DFT results

With r2SCAN+rVV10, we obtain for a (101) slab of AgGaTe2 (silver gallium telluride) (space group I-42d, no. 122) a surface energy of 0.4 J/m2. With r²SCAN, we obtain for the (311) Cd1 Fe2 surface (space group Fd-3m, no. 227) a work function of 4.1 eV. Calculations on the (01-15) surface of Ho2Fe3Al (space group R-3m) with r²SCAN yield a work function of 3.4 eV. With r2SCAN+rVV10, we obtain for O6 Pt1 Te1 Zn1 (space group P-31c, no. 163) a bulk modulus of 157 GPa. Calculations on V5SiB2 (space group I4/mcm) with r²SCAN yield a volume of 11 Å³/atom. As measured, it has a volume of 11.38 Å³/atom (diffraction). With AFQMC on cohesion (against r2SCAN+rVV10), we obtain for Al2 Mg1 S2 Te2 (space group R-3m, no. 166) a correction by AFQMC to the cohesive energy of -0.06 eV per atom. With r²SCAN, we obtain for Dy3Fe2Si3 (space group Cmcm) a bulk modulus of 93 GPa. Calculations on MgZr2O5 (space group C2/c) with r²SCAN yield a volume of 12 Å³/atom. With r²SCAN, we obtain for AgAu3In (space group P21/m) a magnetic moment of 0.0 μB/atom. With r2SCAN+DMFT at 600 K with a fixed double counting, paramagnetic, we obtain for As3 Ca1 Rh5 (space group Cmcm, no. 63) a paramagnet's gap by DMFT of 0.0 eV, a mass enhancement by DMFT of 1.13, an electronic heat capacity coefficient γ by DMFT, per formula unit of 10.2 mJ/(mol K²), a largest instantaneous local moment along one axis by DMFT of 1.21 μB and a paramagnet's largest lasting local moment along one axis by DMFT of 0.06 μB. Calculations on the (103) surface of FeRh3Al4 (space group P4/mmm) with r²SCAN yield a surface energy of 2.2 J/m2. Calculations on Co1 I5 K3 (space group Pnma, no. 62) (transition: Néel) with r2SCAN+U linear response, Monte Carlo yield a Néel temperature by linear response of 6.0 K. Calculations on Mg4 Mn1 Se1 Te4 (space group Cm, no. 8) with HSE06 yield a magnetic moment of 0.0 μB/atom. Calculations on Ag1 In3 Sb2 Te2 (space group P-4m2, no. 115) with r²SCAN yield a formation energy of -0.3 eV/atom. With r²SCAN, we obtain for the (112) surface of TaRhGe (space group Pnma) a work function of 4.7 eV. With r2SCAN+DMFT at 600 K with a fixed double counting, paramagnetic, we obtain for Fe1 Ga6 Ge2 (space group P-62m, no. 189) a paramagnet's gap by DMFT of 0.0 eV, a mass enhancement by DMFT of 1.30, an electronic heat capacity coefficient γ by DMFT, per formula unit of 11.9 mJ/(mol K²), a largest instantaneous local moment along one axis by DMFT of 1.78 μB and a paramagnet's largest lasting local moment along one axis by DMFT of 0.47 μB. Calculations on Sn(SCN)F (space group Pnma) with r2SCAN+rVV10 yield a magnetic moment of 0.0 μB/atom. Calculations on Cl4 Gd1 Li1 (space group I4_1/a, no. 88) with HSE06 yield a calculated least direct gap of 5.82 eV. Calculations on Mn3 Os5 (space group Cmmm, no. 65) with r²SCAN yield a shear modulus of 161 GPa and a Young's modulus of 402 GPa. Calculations on Rb2Mg2S3 (space group C2/m) with HSE06 yield a calculated band gap of 3.3 eV. Calculations on F7 Li1 Mn2 (space group C2/c, no. 15) with r2SCAN+U yield a density of 3.63 g/cm³ and an energy above competing phases of 13 meV/atom. Calculations on La1 Tl1 Zn1 (space group P6_3/mmc, no. 194) with r²SCAN yield a density of 8.59 g/cm³, an energy above competing phases of 45 meV/atom and a states at Fermi level of 0.42 per eV per atom. With r2SCAN+U, we obtain for CuV5O12 (space group C2) a formation energy of -2.2 eV/atom. Calculations on N3 Ta1 Zr1 (space group Pnma, no. 62) with r²SCAN yield a calculated least direct gap of 0.17 eV and a calculated band gap with spin-orbit coupling of 0.18 eV. Calculations on Fe3Ir5 (space group Cmmm) with r²SCAN yield a volume of 14 Å³/atom. With r²SCAN, we obtain for half-Heusler magnesium silver antimonide a density of 6.11 g/cm³, an energy above competing phases of 20 meV/atom, a cohesive energy of 2.64 eV/atom and a states at Fermi level of 0.12 per eV per atom. Calculations on NaCN2H (sodium hydrogen cyanamide) (space group Pbcm, no. 57) with r2SCAN+rVV10 yield a density of 1.89 g/cm³, an energy above competing phases of 45 meV/atom and a cohesive energy of 4.53 eV/atom. With r2SCAN+U, we obtain for TiV2O6 (space group P42/mnm) a formation energy of -2.7 eV/atom. With r2SCAN+rVV10, we obtain for Ba2InNbO6 (barium indium niobate) (space group Fm-3m, no. 225) a density of 6.77 g/cm³, an energy above competing phases of -68 meV/atom and a cohesive energy of 6.08 eV/atom. With r2SCAN+rVV10, we obtain for orthorhombic BiSbSe3 (space group Pnma, no. 62) a magnetic moment of 0.0 μB/atom. Calculations on the (100) surface of Au2O3 (space group Fdd2) with r²SCAN yield a surface energy of 1.5 J/m2. With HSE06, we obtain for 2H-TaSe2 (space group P63/mmc) a calculated band gap of 0.0 eV. When it is measured, the band gap is 0 eV (a metal, no gap).